We ran r2SCAN+rVV10 on KTbSe₄ (space group P4/nbm) and found that its bulk modulus B0 is 41 GPa.
When Sr3RhSn3 (space group C2/m) is calculated with r2SCAN+rVV10, the bulk modulus B0 is 47 GPa.
When Sc₄Ni₃Rh (space group Pmmm) is calculated with r2SCAN, the bulk modulus B0 is 124 GPa.
We ran r2SCAN on Sc4Co3Cu (space group P4/mmm) and found that its bulk modulus B0 is 99 GPa.
When K2Nb3Se6 (space group Amm2) is calculated with r2SCAN, the bulk modulus B0 is 51 GPa.
We ran r2SCAN+rVV10 on AgCd₃ (space group P6̄m2) and found that its bulk modulus B0 is 76 GPa.
We ran r2SCAN on TaNb₂W₂ (space group Cmcm) and found that its bulk modulus B0 is 230 GPa.
We ran r2SCAN+rVV10 on Li3BiTe3 (space group R-3) and found that its bulk modulus B0 is 29 GPa.
We ran r2SCAN on La₃Ni₁₃B₂ (space group P6/mmm) and found that its bulk modulus B0 is 151 GPa.
We ran r2SCAN on MgScGaO₄ (space group R3m) and found that its bulk modulus B0 is 174 GPa.
We ran r2SCAN+rVV10 on Cu₁₅Te₈ (space group P3m1) and found that its bulk modulus B0 is 62 GPa.
We ran r2SCAN on Hf₃Al₄C₆ (space group R3̄m) and found that its bulk modulus B0 is 205 GPa.
When Zr₂IrAl₃ (space group P6₃/mmc) is calculated with r2SCAN, the bulk modulus B0 is 152 GPa.
When Co₁₄Pt (space group P4₂/mnm) is calculated with r2SCAN, the bulk modulus B0 is 213 GPa.
When FeIn₃Ti₂O₁₀ (space group P2₁) is calculated with r2SCAN+U, the bulk modulus B0 is 195 GPa.
We ran r2SCAN on Zr₆Zn₂₃Si (space group Fm3̄m) and found that its bulk modulus B0 is 114 GPa.
We ran r2SCAN+D4 on bismuth oxyselenide (Bi₂O₂Se) (space group I4/mmm) and found that its bulk modulus B0 is 90 GPa.
When ReSb7Te16F48 (space group P1) is calculated with r2SCAN+rVV10, the bulk modulus B0 is 21 GPa.
We ran r2SCAN+rVV10 on Ba₁₅VP₄₈ (space group P1) and found that its bulk modulus B0 is 45 GPa.
We ran r2SCAN+rVV10 on La2In3Bi3 (space group Pmmm) and found that its bulk modulus B0 is 55 GPa.
When CaCu5-type YCu5 (space group P6/mmm) is calculated with r2SCAN, the bulk modulus B0 is 124 GPa.
We ran r2SCAN+rVV10 on YSc₃O₆ (space group P2₁/m) and found that its bulk modulus B0 is 187 GPa.
We ran r2SCAN+rVV10 on rubidium hexafluorocobaltate(III) (Rb₃CoF₆) (space group Fm3̄m) and found that its bulk modulus B0 is 46 GPa.
We ran r2SCAN+rVV10 on LaSb (space group P4/mmm) and found that its bulk modulus B0 is 63 GPa. In the lab, LaSb (Fm-3m) shows a bulk modulus of 71.5 GPa (powder, high-pressure X-ray diffraction).
We ran PBEsol on dicalcium stannate (Ca₂SnO₄) (space group Pbam) and found that its bulk modulus B0 is 127 GPa. Experiment gives it a bulk modulus of 125 GPa (orthorhombic Pb2PtO4-type, 300 K, high-pressure synchrotron powder XRD).
When YMoO₃ (space group R3̄) is calculated with r2SCAN+U, the bulk modulus B0 is 168 GPa.
We ran r2SCAN+rVV10 on Co₃GaSnS₂ (space group R3̄m) and found that its bulk modulus B0 is 129 GPa.
When C40 CrSi2 (space group P6222) is calculated with r2SCAN, the bulk modulus B0 is 216 GPa. When it is measured, the bulk modulus is 172 GPa (single crystal).
When Ba7B4S13 (space group C2/c) is calculated with r2SCAN+rVV10, the bulk modulus B0 is 38 GPa.
We ran r2SCAN+rVV10 on PdGeSb (space group P2₁/c) and found that its bulk modulus B0 is 106 GPa.
When La₄AsTe₃ (space group Cmmm) is calculated with r2SCAN+rVV10, the bulk modulus B0 is 62 GPa.
When Zr₂TiN (space group Immm) is calculated with PBEsol, the bulk modulus B0 is 149 GPa.